Calculated properties

compound; space group; case; functional; remark; result; experiment
Ni2PtCo2Fe5; P4/mmm; -; EAM (force field); doubtful: it relaxed to a cell whose proportions differ from the given one's by over 8%; "G_VRH 62.88 GPa; Hill Young's modulus E_H 168.3 GPa; c11 212.6 GPa; c12 166.3 GPa; c13 154.9 GPa; c33 191.7 GPa"; -
AsSbSe2Te; R3m; -; PBE+D3(BJ); -; "G_VRH 27.71 GPa; Hill Young's modulus E_H 68.59 GPa; c11 95.63 GPa; c12 28.35 GPa; c13 28.10 GPa"; -
HfO2; Pa-3; -; PET-MAD-S 1.6+D3(BJ) (machine-learned potential); -; "G_VRH 109.5 GPa; Hill Young's modulus E_H 287.6 GPa; c11 420.1 GPa; c12 174.0 GPa; c44 101.4 GPa; Hill-averaged Poisson ratio 0.313"; "HfO2 (P21/c): shear modulus = 109.2 GPa (powder, sonic resonance at room temperature), Young's modulus = 283.6 GPa (powder, sonic resonance at room temperature); HfO2 (phase not stated): Poisson's ratio = 0.25 (bulk value)"
rocksalt MnTe; -; lattice fixed to that of CrTe; PET-OMat-S (machine-learned potential); -; "G_VRH 22.40 GPa; Hill Young's modulus E_H 59.74 GPa; c11 115.2 GPa; c12 32.13 GPa; c44 14.42 GPa; Hill-averaged Poisson ratio 0.334"; MnTe (F-43m): Young's modulus = 34 GPa (film, nanoindentation on the)
Al3NPAs; P3m1; -; DFT-PBE; doubtful; "G_VRH 34.43 GPa; Hill Young's modulus E_H 91.53 GPa; c11 126.7 GPa; c12 73.92 GPa; c13 54.74 GPa; c33 187.8 GPa"; -
2H-SiGe; -; -; DFT-PBE; -; "G_VRH 54.96 GPa; Hill Young's modulus E_H 132.2 GPa; relative energy E_rel (reference: Pmma structure) 24.65 meV per atom; Hill-averaged Poisson ratio 0.203; empirically estimated Vickers hardness 8.298 GPa"; -
Ga2Cu2SSe3; C2; -; PET-OMat-S (machine-learned potential); -; "G_VRH 29.29 GPa; Hill Young's modulus E_H 76.13 GPa"; -
AlGa2ScO6; Cm; -; MACE-MPA-0 (machine-learned potential); -; "G_VRH 72.49 GPa; Hill Young's modulus E_H 187.8 GPa; Hill-averaged Poisson ratio 0.295; v_L (polycrystal) 7.370 km/s; aggregate shear-wave velocity V_S 3.974 km/s; Debye characteristic temperature from elastic data 591.7 K"; -
WTiO4; Cmmm; -; PET-MAD-S 1.6 (machine-learned potential); -; "G_VRH 88.33 GPa; Hill Young's modulus E_H 236.2 GPa"; -
IrTaO4; P2_1/c; -; PET-OMat-S (machine-learned potential); -; "G_VRH 98.83 GPa; Hill Young's modulus E_H 260.2 GPa; Hill-averaged Poisson ratio 0.317; v_L (polycrystal) 5.954 km/s; aggregate shear-wave velocity V_S 3.084 km/s; Debye characteristic temperature from elastic data 453.4 K"; -
ZnMgSe2; P3m1; -; vdW-DF2; -; "G_VRH 20.19 GPa; Hill Young's modulus E_H 52.18 GPa; c11 68.78 GPa; c12 30.34 GPa; c13 23.87 GPa"; -
TiCo2Al3; P-3m1; -; MACE-MPA-0 (machine-learned potential); -; "G_VRH 46.00 GPa; Hill Young's modulus E_H 120.8 GPa; c11 187.4 GPa; c12 75.08 GPa; c13 53.65 GPa; c33 232.4 GPa"; -
GeSnO3; Pm-3m; -; vdW-DF-cx; -; "G_VRH 77.33 GPa; Hill Young's modulus E_H 200.8 GPa; c11 313.1 GPa; c12 92.70 GPa; c44 60.80 GPa"; -
BaSr2Ti3O9; P-3m1; -; MACE-MPA-0+D3(BJ) (machine-learned potential); -; "G_VRH 112.6 GPa; Hill Young's modulus E_H 279.6 GPa; c11 335.0 GPa; c12 106.2 GPa; c13 101.5 GPa; c33 335.2 GPa"; -
NiCoPtSi6; I4mm; -; PET-OMat-S (machine-learned potential); -; "G_VRH 41.89 GPa; Hill Young's modulus E_H 114.7 GPa; c11 217.8 GPa; c12 91.24 GPa; c13 125.7 GPa; c33 201.3 GPa"; -
TiSiO4; P2; -; rigid-ion Morse (force field); -; "G_VRH 23.60 GPa; Hill Young's modulus E_H 49.67 GPa; Hill-averaged Poisson ratio 0.052; v_L (polycrystal) 4.477 km/s; aggregate shear-wave velocity V_S 3.077 km/s; Debye characteristic temperature from elastic data 399.6 K"; -
Cu; Fm-3m; -; DFT-PBEsol; doubtful; "G_VRH 61.58 GPa; Hill Young's modulus E_H 165.8 GPa; c11 221.7 GPa; c12 158.7 GPa; c44 96.29 GPa; Hill-averaged Poisson ratio 0.346"; shear modulus = 48 GPa (fcc), Young's modulus = 117 GPa (fcc), C11 = 170 GPa (fcc, single crystal, 298 K), C12 = 122.1 GPa (fcc), C44 = 75.4 GPa (single crystal, 298 K, adiabatic), Poisson's ratio = 0.35 (annealed)
zincblende AlP; -; -; MACE-MPA-0 (machine-learned potential); -; "G_VRH 44.38 GPa; Hill Young's modulus E_H 115.3 GPa; c11 131.0 GPa; c12 78.37 GPa; c44 62.97 GPa; Hill-averaged Poisson ratio 0.300"; -
B2NP; R3m; -; DFT (LDA); -; "G_VRH 197.6 GPa; Hill Young's modulus E_H 461.6 GPa; c11 469.8 GPa; c12 99.57 GPa; c13 81.53 GPa; c33 637.2 GPa"; -
ScN; Fm-3m; lattice fixed to that of InN; MACE-MPA-0 (machine-learned potential); -; "G_VRH 125.5 GPa; Hill Young's modulus E_H 287.4 GPa; c11 245.2 GPa; c12 79.60 GPa; c44 166.0 GPa; Hill-averaged Poisson ratio 0.145"; -
Pb2STe; R-3m; -; PET-OMAD-S (machine-learned potential); -; "G_VRH 23.23 GPa; Hill Young's modulus E_H 60.01 GPa; c11 76.99 GPa; c12 26.02 GPa; c13 40.54 GPa; c33 63.78 GPa"; -
anti-NiAs-type NbN; -; -; MACE-MPA-0 (machine-learned potential); -; "G_VRH 184.4 GPa; Hill Young's modulus E_H 470.8 GPa; c11 584.9 GPa; c12 186.4 GPa; c13 254.9 GPa; c33 609.3 GPa"; "NbN (hexagonal epsilon-NbN, P63/mmc): shear modulus = 200.5 GPa (ceramic, 300 K, ultrasonic interferometry); NbN (hexagonal): Young's modulus = 480 GPa"
AlScO3; R3m; -; SevenNet-0 (machine-learned potential); -; "G_VRH 88.55 GPa; Hill Young's modulus E_H 229.8 GPa; c11 290.4 GPa; c12 145.9 GPa; c13 132.7 GPa; c33 296.5 GPa"; AlScO3 (perovskite, Pnma): shear modulus = 140 GPa (isotropic aggregate)
LaLiSb2O7; I-4m2; -; MACE-MPA-0 (machine-learned potential); -; "G_VRH 33.48 GPa; Hill Young's modulus E_H 85.97 GPa; c11 185.8 GPa; c12 10.69 GPa; c13 41.41 GPa; c33 74.32 GPa"; -
wurtzite MgO; P6_3mc; -; PET-OMAD-S (machine-learned potential); -; "G_VRH 41.47 GPa; Hill Young's modulus E_H 111.0 GPa; c11 192.1 GPa; c12 106.2 GPa; c13 96.96 GPa; c33 111.0 GPa"; "MgO (NaCl type, Fm-3m): Young's modulus = 310 GPa (polycrystal); MgO (periclase, Fm-3m): shear modulus = 131 GPa (298 K, VRH aggregate from single-crystal moduli)"
Al2Sc3N5; C2/m; -; PET-OMAD-S (machine-learned potential); -; "G_VRH 157.2 GPa; Hill Young's modulus E_H 378.6 GPa"; -
GaInAs2; Amm2; -; PET-MAD-S 1.6+D3(BJ) (machine-learned potential); -; "G_VRH 32.59 GPa; Hill Young's modulus E_H 82.80 GPa; Hill-averaged Poisson ratio 0.270; empirically estimated Vickers hardness 4.921 GPa; v_L (polycrystal) 4.329 km/s; aggregate shear-wave velocity V_S 2.429 km/s"; -
ScGaN2; P4/mmm; on the lattice of ScAlN2; DFT-PBEsol; -; "G_VRH 164.1 GPa; Hill Young's modulus E_H 406.8 GPa; c11 500.1 GPa; c12 126.0 GPa; c13 159.7 GPa; c33 454.9 GPa"; -
wurtzite InAs; -; -; GFN1-xTB (tight binding); -; "G_VRH 14.89 GPa; Hill Young's modulus E_H 40.84 GPa; c11 73.56 GPa; c12 44.11 GPa; c13 37.68 GPa; c33 91.05 GPa"; InAs (F-43m): shear modulus = 28 GPa, Young's modulus = 74 GPa
Ni6PtCoSi4; Pm; -; MACE-MPA-0 (machine-learned potential); -; "G_VRH 62.96 GPa; Hill Young's modulus E_H 169.7 GPa"; -
AlInO3; R-3c; -; MACE-MPA-0 (machine-learned potential); -; "G_VRH 49.72 GPa; Hill Young's modulus E_H 136.3 GPa; c11 288.1 GPa; c12 233.4 GPa; c13 80.21 GPa; c33 262.4 GPa"; -
rocksalt SnTe; Fm-3m; -; rVV10; doubtful: the cell's symmetry or starting geometry may have kept it from a lower structure; "G_VRH 26.69 GPa; Hill Young's modulus E_H 65.73 GPa; Hill-averaged Poisson ratio 0.231; v_L (polycrystal) 3.551 km/s; aggregate shear-wave velocity V_S 2.100 km/s; Debye characteristic temperature from elastic data 214.2 K"; shear modulus = 19.7 GPa (ultrasonic pulse echo), Young's modulus = 51.2 GPa (ultrasonic pulse echo), Poisson's ratio = 0.267 (isotropic average of measured elastic constants), longitudinal speed of sound = 3250 m/s (ultrasonic pulse echo), transverse speed of sound = 1838 m/s, Debye temperature = 132 K (cubic)